Computed values

tetragonal InV₂FeN (P4/mmm), FM configuration
functional: PBEsol+SOC
calculated E_gap: 0.00 eV

triclinic Au₂BaSiS₃Se (P1), ordered P1 structure with 40% unlike-atom pairs
functional: HSE06 hybrid DFT
calculated E_gap: 1.89 eV

gurimite (V₂Ba₃O₈)
functional: HSE06 hybrid DFT
calculated E_gap: 5.34 eV
experiment: band gap 3.8 eV (powder, diffuse reflectance)

hexagonal PtRh₅ (P6̄2m)
functional: HSE06 hybrid DFT
calculated E_gap: 0.00 eV